Calculated properties

At the HSE06 level, In$_2$AgAu$_2$Pt (R3m) (under 6 GPa) shows a mean density of states in a window of roughly ±0.2 eV centred on E$_F$ of 0.302 states/eV per atom. According to SevenNet-l3i5 (machine-learned potential), AlCdMg$_6$ (P4/mmm) has a mean atomic volume of 21.5 Å3/atom. According to r2SCAN, AlZnPd$_2$Sr (I$\bar{4}$m2) has a formation enthalpy of -0.65 eV/atom. At the GAM level, In$_2$NaI$_3$ (Immm) shows an effective mass of electrons of 0.44 mₑ. At the rMGGAC level, C20H20S2 (P-1) (remark: doubtful) shows an effective mass of electrons of 2.51 mₑ. According to PBEsol, Co$_4$IrTi (F$\bar{4}$3m) (+2.4% strain along [001], no Poisson relaxation) has a mean distance to the closest neighbouring atom of 2.449 angstrom, a shortest center-to-vertex distance in the Ti coordination polyhedron of 2.722 angstrom and a distance from Ti to its farthest first-shell neighbor of 2.860 angstrom. At the PBEsol level, MgCd3SeTe3 (Cm) (remark: without LO-TO splitting) shows a highest Γ-point phonon frequency of 269 cm⁻¹. According to rev-vdW-DF2, TaHfVSe$_6$ (R3) has a mean density of states in a window of roughly ±0.2 eV centred on E$_F$ of 0.491 states/eV per atom, a spin polarization ratio near the Fermi energy of 44.94 % and a maximum atom-resolved spin moment of 1.488 μB. According to PBEsol, Sn$_4$Cu$_2$NbZr (Cm) (under 8 GPa) has a computed energy gap of 0.00 eV. According to r2SCAN, Sn$_2$PbBaO$_6$ (Pmm2) (-1.5% biaxial strain parallel to (010)) has a mean atomic volume of 13.7 Å3/atom. According to PBEsol, PdNiFe$_2$Te$_8$ (C2/m) (lattice fixed to that of Fe$_2$PdPtTe$_8$) has a net magnetic moment μ of 0.13 μB per atom. At the HSE06 level, Al$_3$Ag$_4$MgCa$_2$ (P$\bar{4}$m2) shows a mean density of states in a window of roughly ±0.2 eV centred on E$_F$ of 0.380 states/eV per atom. According to TASK, rock-salt YP (Fm-3m) has a mean density of states in a window of roughly ±0.2 eV centred on E$_F$ of 0.030 states/eV per atom. According to HSE06, TaZrK$_2$O$_6$ (Fm$\bar{3}$m) (+1.5% biaxial strain parallel to (001)) has a mean density of states in a window of roughly ±0.2 eV centred on E$_F$ of 0.457 states/eV per atom, a strain energy E$_s$ of 7.560 meV atom⁻¹ and an average in-plane stress (σ$_{xx}$ + σ$_{yy}$)/2 (tensile > 0) of 5.684 GPa. According to MACE-MPA-0 (machine-learned potential), BeCd$_7$S$_6$Se$_2$ (P3m1) (-2% biaxial strain parallel to (11$\bar{2}$0)) has a strain energy E$_s$ of 4.443 meV atom⁻¹ and an average in-plane stress (σ$_{xx}$ + σ$_{yy}$)/2 (tensile > 0) of -1.348 GPa. According to HSE06, B2 MnNi (Pm$\bar{3}$m) has a computed energy gap of 0.00 eV. Measurements on MnNi (L1_0, P4/mmm) find a band gap of 0 eV (a metal, no gap). According to PBEsol, NiMnFe$_2$ (Fm$\bar{3}$m) has an incompressibility of 177 GPa. According to r2SCAN, NiVGe (P$\bar{6}$2m) has a mean atomic volume of 13.1 Å3/atom. At the LDA level, BiAlRbH (P3m1) shows a hole effective mass (harmonic mean over directions) of 0.116 mₑ. At the PBEsol level, MnCdS$_2$ (Cm) shows a formation enthalpy of -0.54 eV/atom. According to HSE06, NiIr$_8$ (I4/mmm) has a formation enthalpy of 0.06 eV/atom. At the PET-OMAD-S (machine-learned potential) level, ZnAg$_4$Sc$_5$ (P4/mmm) ([110] axis strained uniaxially by -3%) shows a strain energy E$_s$ of 4.789 meV atom⁻¹ and a stress along the uniaxial loading direction (positive for tension) of -2.624 GPa. At the LDA (VWN) level, SnHgSeTe (P6$_3$mc) shows a computed energy gap of 0.25 eV. At the PBEsol level, Co$_3$FeSc$_4$ (P4/mmm) shows a spin polarization ratio near the Fermi energy of -28.68 % and a maximum atom-resolved spin moment of 0.312 μB. At the HSE06 level, BiSn$_2$Pd$_8$ (C2/m) shows a mean density of states in a window of roughly ±0.4 eV centred on E$_F$ of 0.340 states/eV per atom. At the HSE06+D3 level, C$_4$H$_{20}$B$_4$Cl$_2$N$_2$O$_6$ (P$\bar{1}$) shows a computed smallest direct gap of 5.454 eV. According to PBE0, orthorhombic SnWO$_4$ has a computed smallest direct gap of 2.926 eV. In the lab, SnWO4 (β (cubic), P213) shows a band gap of 2.7 eV (direct, approximate). According to r2SCAN, HfTiAg3 (P4mm) has a net magnetic moment μ of 0.10 μB per atom. According to r2SCAN, calcium metatantalate (P4/mmm) has a mean atomic volume of 13.5 Å3/atom. In experiments on CaTa2O6 (Pnma), the volume is 12.41 Å³/atom (diffraction). According to PBEsol, Ga2AlSb2As (C2221) has a formation enthalpy of -0.19 eV/atom. According to TM, Mo4Fe (I4/m) has a net magnetic moment μ of 0.48 μB per atom. According to HSE06, CoN2 (Pnnm) has a maximum atom-resolved spin moment of 0.473 μB.